Simulation summary

When Rh2CoNiAl4 in P4/mmm is calculated with DFT-PBEsol, the mean atomic volume is 12.4 Å^3/atom.

When ordered Si2.5Ge0.5N4 in I-4 is calculated with DFT-PBEsol, the mean atomic volume is 9.9 Å^3/atom.

We ran MEAM (force field) on PtCo in Pmma and found that its mean atomic volume is 13.5 Å^3/atom. Experiment gives PtCo (P4/mmm) a volume of 13.34 Å³/atom (diffraction).

When defect chalcopyrite In2CdSe4 is calculated with MACE-MPA-0+D3(BJ) (machine-learned potential), the mean atomic volume is 28.7 Å^3/atom.

We ran MACE-MPA-0 (machine-learned potential) on Cd3SeTe2 in I-4m2 and found that its mean atomic volume is 34.5 Å^3/atom.

When A7 Sb is calculated with DFT-PBEsol, the mean atomic volume is 29.9 Å^3/atom. Measurements on Sb (R-3m) find a volume of 30.21 Å³/atom (299 K, diffraction).

When VSi in Amm2 is calculated with CHGNet 0.3.0 (machine-learned potential) (remark: doubtful: it relaxed to a cell whose proportions differ from the given one's by over 8%), the mean atomic volume is 13.5 Å^3/atom.

We ran PET-OMat-S (machine-learned potential) on Ge2SiC in P3m1 and found that its mean atomic volume is 16.8 Å^3/atom.

We ran DFT-PBEsol on LiNbO3-type TaLiO3 and found that its mean atomic volume is 10.5 Å^3/atom. In the lab, it shows a volume of 10.57 Å³/atom (293 K, diffraction).

When Sn3Mg2O8 in C2/m is calculated with DFT-PBEsol, the mean atomic volume is 12.5 Å^3/atom.

When CaCu5-type Co5Y is calculated with MACE-MPA-0 (machine-learned potential), the mean atomic volume is 13.8 Å^3/atom. Measurements on it find a volume of 13.88 Å³/atom (diffraction).

We ran DFT-r2SCAN on ordered Sn0.25Si0.75 in R3m and found that its mean atomic volume is 23.5 Å^3/atom.

When PbCdSc4 in P-6m2 is calculated with CHGNet 0.3.0 (machine-learned potential), the mean atomic volume is 23.4 Å^3/atom.

We ran DFT-PBEsol on SrSnP in P4/nmm and found that its mean atomic volume is 27.7 Å^3/atom.

We ran DFT-PBEsol on TaAs in I41md and found that its mean atomic volume is 17.1 Å^3/atom.

We ran DFT-PBEsol on Al4TaTi in Amm2 and found that its mean atomic volume is 15.7 Å^3/atom.